trigonal Te, under biaxial strain of +2.4% in the (0001) plane by PBE+D3(BJ) (remark: without LO-TO splitting) => highest phonon wavenumber at q = 0 (without LO–TO splitting) 129 cm-1 [observed: unstrained Te (P3221): highest zone-centre phonon 141 cm⁻¹ (Raman at room temperature)]
ordered In0.5Al0.5P0.5As0.5 (space group P3m1, No. 156), +1% (0001) biaxial strain, out-of-plane dimension fixed by GFN1-xTB (tight binding) (remark: without LO-TO splitting) => highest phonon wavenumber at q = 0 (without LO–TO splitting) 399 cm-1
Al4BiSb3 (space group Cm, No. 8) by PET-OMat-S (machine-learned potential) (remark: without LO-TO splitting) => highest phonon wavenumber at q = 0 (without LO–TO splitting) 313 cm-1
FeMnPt6 (space group P4/mmm, No. 123) by PET-OMat-S (machine-learned potential) (remark: without LO-TO splitting) => highest phonon wavenumber at q = 0 (without LO–TO splitting) 200 cm-1
ordered Sc0.75Al0.25N (space group Cmmm, No. 65) by PET-MAD-S 1.6 (machine-learned potential) (remark: without LO-TO splitting) => highest phonon wavenumber at q = 0 (without LO–TO splitting) 710 cm-1
CoNi2PtSi4 (space group P2_1/m, No. 11) by GFN1-xTB (tight binding) (remark: doubtful: it relaxed to a cell whose proportions differ from the given one's by over 8%; without LO-TO splitting) => highest phonon wavenumber at q = 0 (without LO–TO splitting) 359 cm-1
AsBInSb (space group R3m, No. 160) by LDA (remark: without LO-TO splitting) => highest phonon wavenumber at q = 0 (without LO–TO splitting) 611 cm-1
Co2Ti (space group Fd-3m, No. 227), same cell size and shape as ZrCo2 by r²SCAN (remark: doubtful; without LO-TO splitting) => highest phonon wavenumber at q = 0 (without LO–TO splitting) 325 cm-1
ordered Cd0.5Hg0.5S0.5Te0.5 (space group P3m1, No. 156), +1.6% (0001) biaxial strain, out-of-plane dimension fixed by PET-OMat-S+D3(BJ) (machine-learned potential) (remark: without LO-TO splitting) => highest phonon wavenumber at q = 0 (without LO–TO splitting) 245 cm-1
GaTe, sheet, +3% biaxial strain in its plane by r²SCAN (remark: without LO-TO splitting) => highest phonon wavenumber at q = 0 (without LO–TO splitting) 281 cm-1
CoNiTe2 (space group P-3m1, No. 164) by r²SCAN (remark: without LO-TO splitting) => highest phonon wavenumber at q = 0 (without LO–TO splitting) 204 cm-1
BaCuO2 (space group Cmmm, No. 65) by MACE-MPA-0 (machine-learned potential) (remark: without LO-TO splitting) => highest phonon wavenumber at q = 0 (without LO–TO splitting) 474 cm-1